Q: What does r²SCAN+rVV10 give for Bi2CuInO6 (space group P2/m)?
A: The average volume per atom is 13 Å^3/atom.

Q: What does r²SCAN+rVV10 give for hexagonal antiperovskite Ba3BiN?
A: The average volume per atom is 34 Å^3/atom.

Task: estimate the r²SCAN result for GaB (space group Fmmm).
Answer: average volume per atom 12 Å^3/atom

Task: estimate the r²SCAN result for NaAg2Fe5S9 (space group P2_1).
Answer: average volume per atom 22 Å^3/atom

Q: What does r²SCAN give for MoMn (space group Cmme)?
A: The average volume per atom is 15 Å^3/atom.

Task: estimate the r²SCAN result for Cu2ZnGe2 (space group P6_3/mmc).
Answer: average volume per atom 16 Å^3/atom

Task: estimate the r²SCAN result for InTi3N5 (space group P6_3/mmc).
Answer: average volume per atom 13 Å^3/atom

Q: What does r²SCAN give for K3OsNb2O9 (space group P6_3/mmc)?
A: The average volume per atom is 13 Å^3/atom.

Q: What does r²SCAN+rVV10 give for Cu3HgS8 (space group C2/m)?
A: The average volume per atom is 18 Å^3/atom.

Q: What does r²SCAN+rVV10 give for MnCuZnP2 (space group P2/m)?
A: The average volume per atom is 15 Å^3/atom.

Q: What does r²SCAN+rVV10 give for Y2Ni2S5 (space group Cmcm)?
A: The average volume per atom is 19 Å^3/atom.

Task: estimate the r²SCAN result for WRu3 (space group P6_3/mmc).
Answer: average volume per atom 14 Å^3/atom

Q: What does r²SCAN+U+rVV10 give for Rb2AgFeCl6 (space group I4/m)?
A: The average volume per atom is 26 Å^3/atom.

Q: What does r²SCAN+rVV10 give for BiNbSbSe6 (space group P2_1/m)?
A: The average volume per atom is 29 Å^3/atom.

Q: What does r²SCAN give for InTi4N5 (space group R-3m)?
A: The average volume per atom is 11 Å^3/atom.

Q: What does r²SCAN+rVV10 give for rutile TeO2?
A: The average volume per atom is 14 Å^3/atom.
As measured, it has a volume of 14.50 Å³/atom (diffraction).

Q: What does r²SCAN give for LiMn2Pt2Ga (space group Pmmm)?
A: The average volume per atom is 14 Å^3/atom.

Q: What does r²SCAN+rVV10 give for Co3Sn3As4 (space group Fm-3m)?
A: The average volume per atom is 19 Å^3/atom.

Task: estimate the r²SCAN result for ZnBe2Si3N6 (space group C2).
Answer: average volume per atom 9 Å^3/atom

Q: What does OFR2 give for CoPd (space group P-6m2)?
A: The average volume per atom is 13 Å^3/atom.

Q: What does r²SCAN+U give for Zn11Fe2O14 (space group R3m)?
A: The average volume per atom is 12 Å^3/atom.

Task: estimate the r²SCAN result for PrZn3 (space group Pnma).
Answer: average volume per atom 20 Å^3/atom

Task: estimate the r²SCAN+rVV10 result for TiGeMoS4 (space group P1).
Answer: average volume per atom 19 Å^3/atom

Task: estimate the r²SCAN+U result for YTi15O24 (space group R-3).
Answer: average volume per atom 11 Å^3/atom

Q: What does r²SCAN give for CaCoCrVSe6 (space group Cm)?
A: The average volume per atom is 23 Å^3/atom.

Task: estimate the r²SCAN result for CoPd2ZrO6 (space group P-1).
Answer: average volume per atom 11 Å^3/atom

Q: What does r²SCAN give for CoNi2Ge2 (space group Pnma)?
A: The average volume per atom is 12 Å^3/atom.

Q: What does r²SCAN give for Cs3Au3Bi2 (space group Cmcm)?
A: The average volume per atom is 42 Å^3/atom.

Q: What does r²SCAN give for CaB2O4 (space group P6_3)?
A: The average volume per atom is 9 Å^3/atom.
In the lab, CaB2O4 (Pccn) shows a volume of 10.35 Å³/atom (diffraction).

Q: What does r²SCAN give for Cr2VO5 (space group P-1)?
A: The average volume per atom is 10 Å^3/atom.

Task: estimate the r²SCAN result for Ni2Si (space group Pnma).
Answer: average volume per atom 11 Å^3/atom
Measurements on it find a volume of 10.92 Å³/atom (diffraction).

Task: estimate the r²SCAN+U result for Ni3TiO5 (space group P1).
Answer: average volume per atom 10 Å^3/atom